DFT results

| crystal | space group | system | method | remark | result | lab value |
|---|---|---|---|---|---|---|
| tetragonal LaYZn2As2O2 | P4mm | - | r²SCAN | - | rms displacement of La along c at 298 K 0.086 angstrom; u_rms of La perpendicular to c at 298 K 0.074 angstrom; rms displacement of Y along c at 298 K 0.083 angstrom; u_rms of Y perpendicular to c at 298 K 0.080 angstrom; rms displacement of Zn along c at 298 K 0.117 angstrom; u_rms of Zn perpendicular to c at 298 K 0.102 angstrom | - |
| orthorhombic RbAuTe | Pmma | - | r²SCAN | - | square root of the 1D mean-square displacement of Rb at 0 K 5.7 pm; square root of the 1D mean-square displacement of Rb at 300 K 17.0 pm; square root of the 1D mean-square displacement of Te at 0 K 4.5 pm; square root of the 1D mean-square displacement of Te at 300 K 14.6 pm; square root of the 1D mean-square displacement of Au at 0 K 4.2 pm; square root of the 1D mean-square displacement of Au at 300 K 14.8 pm | - |
| tetragonal Zn3WN4 | I-42m | negative charge carriers (e⁻) | HSE06 + SOC | - | maximum S²σ/τ at 300 K for abs(S) ≥ 100 μV/K 8.3 ×10¹⁰ W/(m K² s) | - |
| tetragonal In2GeTe | I-42d | positive charge carriers (holes) | HSE06 + SOC | - | Seebeck coefficient S at T = 300 K and doping concentration 1e+18 cm⁻³ 379 μV/K; Seebeck coefficient S at T = 300 K and doping concentration 1e+19 cm⁻³ 216 μV/K; Seebeck coefficient S at T = 300 K and doping concentration 1e+20 cm⁻³ 96 μV/K; Seebeck coefficient S at T = 300 K and doping concentration 1e+21 cm⁻³ 34 μV/K | - |
| orthorhombic La4N2S3 | Pnnm | T = 600 K | r²SCAN | - | frequency ω at which the normalized cumulative κL of 100 nm grains reaches 50% 58 1/cm; frequency ω at which the normalized cumulative κL of 100 nm grains reaches 90% 233 1/cm | - |
| trigonal Bi2Sn5S8 | P-3m1 | - | r²SCAN + SOC | The undoped crystal's own electrons and holes change the coefficient by 10 μV/K or more up to 10²⁰ per cm³ at 300 K, up to 10²⁰ at 600 K and up to 10²⁰ at 900 K, and the second set's often at heavier doping and lower temperature too. Those values hang on the overlap, and on giving electrons and holes the same relaxation time. r2SCAN can close a real gap. HSE06 gives these bands no gap | undoped Seebeck coefficient at 300 K in the density-of-states scattering model 2 μV/K; undoped Seebeck coefficient at 600 K in the density-of-states scattering model -13 μV/K; undoped Seebeck coefficient at 900 K in the density-of-states scattering model -15 μV/K | - |
| GdBiO3 | Cm | - | r²SCAN and HSE06 | - | C44 30.3 GPa; C55 24.2 GPa; C66 22.3 GPa; C15 6.4 GPa; C25 -0.4 GPa; C35 12.6 GPa | - |
| tetragonal ZnIn2Te4 (zinc indium telluride) | I-42m | - | r²SCAN and r²SCAN+rVV10 | signs depend on the cell's orientation | r41^ion 0.87 pm/V; r63^ion -0.35 pm/V | - |
| monoclinic Ba2Ag2NpS5 | C2/m | T = 300 K | r²SCAN+rVV10 | - | median vg of heat-carrying phonons along the direction of lowest κ 1.3 km s⁻¹; median phonon lifetime (heat-carrying modes, minimum-κ direction) 22 ps | - |
| monoclinic Sr8V6O19 | C2 | - | r²SCAN+U and HSE06 | - | static relative permittivity 23.6 | - |
| orthorhombic CrOCl (chromium(III) oxychloride) | Pmmn | T = 600 K | r²SCAN+U+rVV10 | - | median vg of heat-carrying phonons along the direction of lowest κ 1.8 km s⁻¹; median phonon lifetime (heat-carrying modes, minimum-κ direction) 34 ps | - |
| trigonal BaSrAl2Ge2 | P-3m1 | - | r²SCAN | - | TCR at 300 K 0.34 % per K; 77 K resistivity 26 μΩ cm; ρ_wire (8 nm, 300 K, best of three axes) 110 μΩ cm; current-weighted electron mean free path at 300 K 1.9 nm; Drude momentum relaxation time at 300 K 3.3 fs; κe (Wiedemann–Franz, 300 K) 6.2 W/(m·K) | - |
| HP-bismuth(III) oxide | - | positive charge carriers (holes) | HSE06 + SOC | - | Seebeck coefficient S at T = 900 K and doping concentration 1e+18 cm⁻³ 763 μV/K; Seebeck coefficient S at T = 900 K and doping concentration 1e+19 cm⁻³ 565 μV/K; Seebeck coefficient S at T = 900 K and doping concentration 1e+20 cm⁻³ 367 μV/K; Seebeck coefficient S at T = 900 K and doping concentration 1e+21 cm⁻³ 173 μV/K | - |
| BaBe2(BO3)2 | Fddd | - | r²SCAN | - | αe 3.14; electron-polaron binding energy Eb 168 meV; polaron effective mass m*p (electron) 1.0 m_0; dimensionless Fröhlich hole–phonon coupling constant 7.12; mean longitudinal optical phonon energy 51 meV | - |
| double perovskite Ba2ErSbO6 | - | - | r²SCAN | - | Ba RMS displacement per axis at 298 K 0.081 angstrom; Er RMS displacement per axis at 298 K 0.056 angstrom; Sb RMS displacement per axis at 298 K 0.049 angstrom; O RMS displacement per axis at 298 K 0.094 angstrom | - |
| tetragonal CdSiSb2 | I-42d | negative charge carriers (e⁻) | r²SCAN + SOC | The undoped crystal's own electrons and holes change the coefficient by 10 μV/K or more up to 10¹⁸ per cm³ at 900 K, and the second set's often at heavier doping and lower temperature too. Those values hang on the gap, and on giving electrons and holes the same relaxation time. r2SCAN usually makes a gap too narrow. HSE06 gives these bands a gap of 0.84 eV | largest ratio of power factor to scattering time at 300 K 14 ×10¹⁰ W/(m K² s); largest ratio of power factor to scattering time at 600 K 45 ×10¹⁰ W/(m K² s); largest ratio of power factor to scattering time at 900 K 79 ×10¹⁰ W/(m K² s) | - |
| orthorhombic Al2GeO4 | Ama2 | negative charge carriers (e⁻) | r²SCAN + SOC | - | Seebeck coefficient S at T = 300 K and doping concentration 1e+18 cm⁻³ -517 μV/K; Seebeck coefficient S at T = 300 K and doping concentration 1e+19 cm⁻³ -324 μV/K; Seebeck coefficient S at T = 300 K and doping concentration 1e+20 cm⁻³ -167 μV/K; Seebeck coefficient S at T = 300 K and doping concentration 1e+21 cm⁻³ -72 μV/K | - |
| La2ScAlS6 | P21/c | - | r²SCAN | - | F_vib(50 K) 38 meV/atom; F_vib(100 K) 35 meV/atom; F_vib(200 K) 19 meV/atom; F_vib(298 K) -7 meV/atom; F_vib(600 K) -128 meV/atom; F_vib(1000 K) -347 meV/atom | - |
| trigonal Ba3Se2S | P-3m1 | T = 300 K | r²SCAN+rVV10 | - | lattice contribution to the thermal conductivity 5.5 W/(m·K); lattice thermal conductivity without isotope scattering 5.6 W/(m·K); κL at 100 nm grain size 3.7 W/(m·K); lattice heat diffusivity 4.8 mm²/s; volumetric heat capacity at constant volume 1.16 MJ/(m³ K); anharmonic linewidth/frequency (heat-capacity-weighted, %) 1.4 | - |
| langasite-type BTGS | - | - | r²SCAN | - | C11 153 GPa; C12 65.3 GPa; C13 76.2 GPa; C33 174 GPa; C44 58.5 GPa; C14 -4.4 GPa | - |
| LaRhIrO6 | P-31c | at 600 K | r²SCAN | - | lattice contribution to the thermal conductivity 2.6 W/(m·K); lattice thermal conductivity without isotope scattering 2.6 W/(m·K); κL at 100 nm grain size 2.3 W/(m·K); lattice heat diffusivity 0.91 mm²/s; volumetric heat capacity at constant volume 2.85 MJ/(m³ K); anharmonic linewidth/frequency (heat-capacity-weighted, %) 2.7 | - |
| monoclinic AgAlP2S6 | C2 | - | r²SCAN+rVV10 and r²SCAN | - | effective e33 along the optimum direction 0.04 C/m2; maximum longitudinal piezoelectric coefficient d33* 0.8 pC/N; largest shear component of the piezoelectric strain tensor 2.3 pC/N; absolute value of the hydrostatic piezoelectric charge coefficient 0.1 pC/N; maximum longitudinal piezoelectric voltage coefficient g33* 13.7 mV m/N; highest electromechanical coupling constant K² (thickness mode) 0.0 % | - |
| trigonal MnTiWO6 | P-31c | - | r²SCAN+U | has imaginary modes; without LO-TO splitting | highest-frequency Γ mode without LO–TO splitting 787 1/cm | - |
| rhombohedral Mg2SeS | R-3m | T = 300 K | r²SCAN | - | frequency ω at which the normalized cumulative κL reaches 50% 86 1/cm; frequency ω at which the normalized cumulative κL reaches 90% 218 1/cm | - |
| rhombohedral IrF3 (iridium trifluoride) | R-3c | - | r²SCAN | - | αV/3 at 300 K 10.8 ppm/K; mean linear CTE at 300 K (full QHA) 11.3 ppm/K; mean Gruneisen coefficient γ(300 K) 0.76; rate of pressure rise with temperature at constant volume at 300 K 2.1 MPa/K; ZPE-induced relative change in equilibrium volume 0.95 % of volume; equilibrium volume at 300 K 12.27 Å^3/atom | volume 12.13 Å³/atom (diffraction) |
| triclinic Cu2PO4 | P-1 | - | r²SCAN | may be too low, without LO-TO splitting | frequency of the highest phonon mode 1159 1/cm | - |
| orthorhombic Zn2PdO4 | Imma | - | r²SCAN | - | mean atomic volume 11.0 Å^3/atom | - |
| tetragonal ZrGeO4 (zirconium germanate) | I4_1/amd | T = 600 K | r²SCAN | - | κL along a in a single 100 nm grain 5.2 W/(m·K); lattice thermal conductivity κL of an individual 100 nm crystallite along the b axis 5.2 W/(m·K); lattice thermal conductivity along the c axis within a single 100 nm grain 6.2 W/(m·K) | - |
| tetragonal Ba2Sr2Bi2S | I4/mmm | negative charge carriers (e⁻) | r²SCAN + SOC | The undoped crystal's own electrons and holes change the coefficient by 10 μV/K or more up to 10¹⁸ per cm³ at 600 K and up to 10¹⁹ at 900 K, and the second set's often at heavier doping and lower temperature too. Those values hang on the gap, and on giving electrons and holes the same relaxation time. r2SCAN usually makes a gap too narrow. HSE06 gives these bands a gap of 0.60 eV | largest ratio of power factor to scattering time at 300 K 2.6 ×10¹⁰ W/(m K² s); largest ratio of power factor to scattering time at 600 K 8.9 ×10¹⁰ W/(m K² s); largest ratio of power factor to scattering time at 900 K 22 ×10¹⁰ W/(m K² s) | - |
| monoclinic InGeS3 | C2/m | negative charge carriers (e⁻) | r²SCAN + SOC | The undoped crystal's own electrons and holes change the coefficient by 10 μV/K or more up to 10¹⁸ per cm³ at 900 K, and the second set's often at heavier doping and lower temperature too. Those values hang on the gap, and on giving electrons and holes the same relaxation time. r2SCAN usually makes a gap too narrow. HSE06 gives these bands a gap of 1.41 eV | maximum S²σ/τ at 300 K for abs(S) ≥ 100 μV/K 8.7 ×10¹⁰ W/(m K² s) | - |
| monoclinic Sr3W2O9 | C2/c | - | r²SCAN | - | static relative permittivity 46.0 | - |
| rhombohedral AgV(SO4)2 | R-3 | - | r²SCAN+U | - | energy above hull (E_hull) 7 meV/atom; theoretical density 4.12 g/cm^3 | - |